First-principles data

1. AsBa4FSe2 (P2/m): LDA calculated band gap 0.55 eV
2. C4MoTa2V (R3m): GGA-PBEsol mean density of states in a window of roughly ±0.2 eV centred on E_F 0.423 states/eV per atom, G_H 205.5 GPa, Hill Young's modulus E_H 512.1 GPa, elastic stiffness constant C11 601.6 GPa, elastic stiffness constant C12 175.6 GPa, elastic stiffness constant C13 227.4 GPa
3. Cs2YLuS4 (P-3m1): r²SCAN ε(0) 11.4
4. Sc2SiTe (R-3m): PET-OMat-S (machine-learned potential) ΔH_f -0.94 eV atom⁻¹
5. Ba4SSe3 (Cmmm), under biaxial strain of +1.2% in the (100) plane: r²SCAN+SOC strain energy per atom 2.406 meV/atom, average in-plane stress (tensile positive) 0.884 GPa
6. YHfCu4 (P4/mmm): r²SCAN+SOC volume per atom 16.1 Å3/atom
7. BaLuCu2Ge2 (P-3m1): r²SCAN ΔH_f -0.60 eV atom⁻¹
8. Na2GeBr2Cl2 (Cmmm): r²SCAN volume per atom 26.8 Å3/atom
9. HfTi3 (Amm2): HSE mean density of states in a window of roughly ±0.2 eV centred on E_F 0.559 states/eV per atom, ⟨v_F⟩ 4.344 10⁵ m/s
10. AsGa3Sb2 (P63mc): PET-OMat-S (machine-learned potential) ΔH_f -0.17 eV atom⁻¹
11. Al4Ta2Ti (I4/mmm): EAM (force field) bulk modulus K 108 GPa
12. AsBiRh2Ti2 (P-4m2): r²SCAN+D3(BJ) wavenumber of the lowest-lying optical phonon at the Brillouin zone centre (negative if imaginary) 96.57 1/cm
13. YZrB4 (Immm): r²SCAN lattice parameter a 3.225 angstrom, length of lattice vector b 5.601 angstrom, lattice parameter c 7.408 angstrom, theoretical density 5.544 g/cm3, average nearest-neighbor distance 2.116 angstrom
14. chalcopyrite As2GeZn, under biaxial strain of +2.4% in the (110) plane: GW (G₀W₀@HSE06) calculated band gap 0.95 eV [lab value: unstrained As2GeZn (chalcopyrite, I-42d): band gap = 1.16 eV]
15. 3R-S2W (R3m), under biaxial strain of -2.4% in the (0001) plane: r²SCAN+D3(BJ) strain energy per atom 21.39 meV/atom, average in-plane stress (tensile positive) -8.154 GPa
16. BrPZn2 (I-42d), -1% strain applied along the [001] axis: r²SCAN volume per atom 23.4 Å3/atom
17. AuClRb2 (R-3m): r²SCAN volume per atom 39.0 Å3/atom
18. In2Al2NAs3 (P3m1), on the lattice of In2Al2NP3: r²SCAN (remark: without LO-TO splitting) highest phonon wavenumber at q = 0 (without LO–TO splitting) 553 1/cm
19. Mg2PSb3Si2 (C2): r²SCAN theoretical density 3.779 g/cm3, average nearest-neighbor distance 2.463 angstrom, lattice parameter a 12.80 angstrom, length of lattice vector b 6.276 angstrom, lattice parameter c 6.164 angstrom, ∠(a, c) of the conventional cell 117.2 °
20. NbPt2 (Immm), applied [100]–[001] shear of +1.5%: PET-OMAD-S (machine-learned potential) wavenumber of the lowest-lying optical phonon at the Brillouin zone centre (negative if imaginary) 102.0 1/cm
21. wurtzite BN, biaxially strained by +1% in the (11-20) plane, cell otherwise fixed: PET-OMat-S (machine-learned potential) strain energy per atom 3.696 meV/atom, average in-plane stress (tensile positive) 9.566 GPa
22. Cd3STe3Zn (Amm2): HISS volume per atom 30.6 Å3/atom
23. C2HgN2 (I-42d), P = 1.5 GPa: rVV10 (remark: without LO-TO splitting) highest phonon wavenumber at q = 0 (without LO–TO splitting) 2199 1/cm [lab value: C2HgN2 (I-42d) at ambient pressure: highest zone-centre phonon = 2194 cm⁻¹ (infrared spectroscopy)]
24. InPt5 (P-62m): r²SCAN-L volume per atom 16.4 Å3/atom
25. RbAlSi (P-6m2): optB88-vdW volume per atom 30.6 Å3/atom
26. In3Mg2Zr3 (C222): vdW-DF2 mean density of states in a window of roughly ±0.4 eV centred on E_F 0.979 states/eV per atom
27. TiPtHg (P4/nmm), on the lattice of TiPtAu: WC mean density of states in a window of roughly ±0.2 eV centred on E_F 0.924 states/eV per atom
28. CaLi2Sr3 (P4/mmm), in the unit cell of Sr3CaZn2: r²SCAN mean density of states in a window of roughly ±0.2 eV centred on E_F 0.991 states/eV per atom, unscreened plasma energy averaged over polarisation directions 3.579 eV, free-carrier plasma energy in the ab plane 3.622 eV, intraband plasma frequency ω_p (E ∥ c) 3.491 eV, ρ_0λ averaged over transport directions 17.16 10⁻¹⁶ Ω m², resistivity–mean free path product in the basal plane 17.17 10⁻¹⁶ Ω m²
29. OP2S2 (Cmc21), in the unit cell of As2OS2: HSE06+D3(BJ) calculated band gap 1.36 eV
30. BeHg4Se5 (I-4): r²SCANh volume per atom 26.2 Å3/atom
31. CdHgS3Zn (Pmm2): r²SCAN ΔH_f -0.67 eV atom⁻¹
32. As2Bi4Se3Te (Cm): MACE-MPA-0 (machine-learned potential) volume per atom 30.2 Å3/atom